With r²SCAN, we obtain for CaYH4 (space group P4/mmm) a formation energy of -0.7 eV/atom.
Calculations on orthorhombic zinc scandium nitride (ZnScN) (space group Pbcm) with r²SCAN yield a formation energy of -1.4 eV/atom.
With r²SCAN, we obtain for orthorhombic strontium gallium telluride (Sr$_{2}$Ga$_{2}$Te$_{5}$) (space group Pbca) a formation energy of -1.1 eV/atom.
Calculations on monoclinic Ti$_{2}$NbAl$_{2}$ intermetallic (space group P2$_{1}$/m) with r²SCAN yield a formation energy of -0.4 eV/atom.
With r²SCAN+rVV10, we obtain for monoclinic tin niobium oxide (SnNb$_{2}$O$_{5}$) (space group P2$_{1}$/c) a formation energy of -2.5 eV/atom.
With r²SCAN, we obtain for cubic CdO (cadmium(II) oxide) (space group Pm$\bar{3}$m) a formation energy of -0.8 eV/atom. As measured, CdO (fcc, Fm-3m) has a formation enthalpy of -258.2 kJ/mol (298 K).
With r²SCAN, we obtain for monoclinic barium nickel arsenide (Ba$_{3}$Ni$_{3}$As$_{4}$) (space group C2/m) a formation energy of -0.8 eV/atom.
Calculations on hexagonal SnSF$_{2}$ (space group P$\bar{6}$m2) with r²SCAN+rVV10 yield a formation energy of -1.8 eV/atom.
With r²SCAN, we obtain for cubic Ni$_{2}$B (dinickel boride) (space group Fm$\bar{3}$m) a formation energy of -0.2 eV/atom. In the lab, Ni2B (tetragonal, I4/mcm) shows a formation enthalpy of -0.22 eV/atom (298 K).
Calculations on monoclinic indium tantalum sulfide (InTaS$_{4}$) (space group P2/c) with HSE06+D3 yield a formation energy of -0.8 eV/atom.
With r²SCAN, we obtain for orthorhombic platinum titanium oxide (PtTi$_{2}$O$_{6}$) (space group Cmmm) a formation energy of -2.4 eV/atom.
Calculations on orthorhombic Ga$_{2}$S$_{3}$ (gallium sesquisulfide) (space group Imm2) (no spin) with r²SCAN+rVV10 yield a formation energy of -0.8 eV/atom. Experiment gives Ga2S3 (Cc) a formation enthalpy of -516 kJ/mol, or -1.07 eV/atom (298 K, thermochemical tables).
Calculations on triclinic yttrium zinc molybdenum oxide (YZn$_{2}$MoO$_{6}$) (space group P1) with r²SCAN yield a formation energy of -2.3 eV/atom.
Calculations on trigonal lanthanum rhodium selenide (La$_{5}$Rh$_{3}$Se$_{2}$) (space group P$\bar{3}$m1) with r²SCAN yield a formation energy of -1.3 eV/atom.
With r²SCAN, we obtain for monoclinic cesium iron selenide (CsFeSe$_{2}$) (space group C2/c) a formation energy of -0.9 eV/atom.
Calculations on trigonal nickel indium carbide (NiIn$_{4}$C$_{2}$) (space group P$\bar{3}$) (no spin) with r²SCAN yield a formation energy of -0.1 eV/atom.
Calculations on rhombohedral Zr$_{2}$CI$_{2}$ (space group R$\bar{3}$m) with rev-vdW-DF2 yield a formation energy of -1.0 eV/atom.
With r²SCAN+rVV10, we obtain for tetragonal titanium gold arsenide (Ti$_{2}$Au$_{5}$As$_{2}$) (space group I4/mmm) a formation energy of -0.3 eV/atom.
Calculations on monoclinic cobalt aluminum silicide (CoAl$_{2}$Si) (space group C2/m) with r²SCAN yield a formation energy of -0.1 eV/atom.
Calculations on NbN2 (space group Cmce) with r²SCAN yield a formation energy of -0.6 eV/atom.
Calculations on rhombohedral Sc$_{4}$Fe$_{2}$NiBe intermetallic (space group R$\bar{3}$m) with GGA-PBEsol yield a formation energy of -0.2 eV/atom.
Calculations on double perovskite neodymium magnesium titanate with r²SCAN yield a formation energy of -3.5 eV/atom.
Calculations on tetragonal calcium chromium silicide (CaCrSi) (space group P4/nmm) with r²SCAN yield a formation energy of -0.4 eV/atom.
With r²SCAN, we obtain for VGaSi2 (space group P4/nmm) a formation energy of -0.2 eV/atom.